DFT results

PdCoSe2 in R-3m, +2.4% biaxial strain in the (0001) plane, other dimensions held
functional: GGA-PBEsol
calculated E<sub>g</sub>: 0.00 eV

L10 PtNi
functional: rSCAN
electronic density of states near the Fermi level (within about 0.2 eV): 1.079 states/eV per atom
avg. Fermi velocity v<sub>F</sub>: 4.041 10⁵ m/s
spin polarization near the Fermi level: -64.54 %
largest atomic spin magnetic moment: 0.992 μB
lab value: Ni0.5Pt0.5 (alloy, Fm-3m): ordered moment = 0.28 μB (for Ni, magnetic diffuse neutron scattering)

Ga3InSb4 in P-43m
functional: revPBE
bulk modulus B<sub>0</sub>: 42 GPa

Ge<sub>2</sub>Y<sub>2</sub>Te<sub>5</sub> in P-3m1, -0.75% (0001) biaxial strain
functional: LDA
atomic volume: 29.1 Å^3/atom

PtZrSe<sub>2</sub>Te<sub>2</sub>, ultrathin sheet
functional: r²SCAN
remark: doubtful
CBM depth below vacuum: 4.59 eV

Pt<sub>2</sub>Si in P6<sub>3</sub>/mmc, under 12 GPa pressure
functional: GGA-PBEsol
electronic density of states near the Fermi level (within about 0.2 eV): 0.422 states/eV per atom

Ga<sub>2</sub>CO in P3m1
functional: optB88-vdW
electronic density of states near the Fermi level (within about 0.2 eV): 0.136 states/eV per atom

AgCuCl<sub>2</sub> in P-4m2, under 2 GPa pressure
functional: GGA-PBEsol
unit-cell edge length a: 3.668 angstrom
density: 4.874 g/cm3
mean nearest-neighbor separation: 2.330 angstrom
shortest center-to-vertex distance in the Cl coordination polyhedron: 2.264 angstrom
longest Cl–X distance (X = first-shell neighbor): 2.528 angstrom
relative change in volume ΔV/V<sub>0</sub>: -4.386 %

6H-SiC in P63mc, +0.8% biaxial strain in the (0001) plane
functional: HSE
calculated E<sub>g</sub>: 2.94 eV
lab value: unstrained SiC (6H, P63mc): band gap = 3.02 eV

FeLaS<sub>3</sub> in Pm-3m
functional: GGA-PBE
total magnetic moment per atom: 0.55 μ_B/atom

zinc blende SiGe
functional: LDA
Hill shear modulus: 62.21 GPa
Hill Young's modulus E<sub>H</sub>: 150.3 GPa
structural energy difference relative to the Imm2 form: 9.48 meV atom⁻¹

B2 AlNi, uniaxial [001] strain of -0.8%
functional: PET-OMat-S (machine-learned potential)
atomic volume: 12.0 Å^3/atom
lab value: unstrained AlNi (Pm-3m): volume = 11.96 Å³/atom (diffraction)

LaScGeI2, atomically thin sheet, on the lattice of LaYGeI2
functional: GGA-PBEsol
harmonic average of the effective mass of holes over crystal directions: 0.425 mₑ

Cd3HgS2Se2 in Pmm2
functional: MACE-MPA-0 (machine-learned potential)
min. optical phonon freq. at Γ (imag. as negative): 22.37 cm-1

SiSn in R3m, -1% (0001) biaxial strain
functional: GGA-PBE
remark: doubtful
strain-induced change in total energy: 2.091 meV atom⁻¹

Nb<sub>7</sub>TaN<sub>8</sub> in Fmm2, -3% strain along [001], no Poisson relaxation
functional: GGA-PBEsol
remark: doubtful: the average over energy may be far from the value at the Fermi level itself, and can even change the other way
electronic density of states near the Fermi level (within about 0.4 eV): 0.111 states/eV per atom